First-principles data

| crystal | symmetry | system | theory | remark | maximum zone-center phonon frequency (no LO-TO splitting) [cm^-1] | measured |
|---|---|---|---|---|---|---|
| zinc-blende ZnS | F-43m | - | LAK | without LO-TO splitting | 272 | highest zone-centre phonon = 278 cm⁻¹ (at 16 K, by Raman scattering) |
| CdBa2HgO4 | P4/mmm | - | MACE-MPA-0 (machine-learned potential) | without LO-TO splitting | 595 | - |
| wurtzite BP | P63mc | at 7.5 GPa | DFT (LDA) | without LO-TO splitting | 850 | BP (zinc blende, F-43m) at ambient pressure: highest zone-centre phonon = 794 cm⁻¹ (300 K, Raman scattering) |
| Sn3N4 | I-43d | - | SevenNet-0+D3(BJ) (machine-learned potential) | without LO-TO splitting | 672 | - |
| B4PAsSb2 | Pm | - | PET-OMat-S (machine-learned potential) | without LO-TO splitting | 725 | - |
| VWS4 | - | 2D form, +0.8% equibiaxial in-plane strain | SevenNet-0 (machine-learned potential) | without LO-TO splitting | 390 | - |
| InAlZn3Pt3 | Amm2 | - | MACE-MPA-0 (machine-learned potential) | without LO-TO splitting | 319 | - |
| Si3C | P-4m2 | - | DFT-r2SCAN | without LO-TO splitting | 633 | - |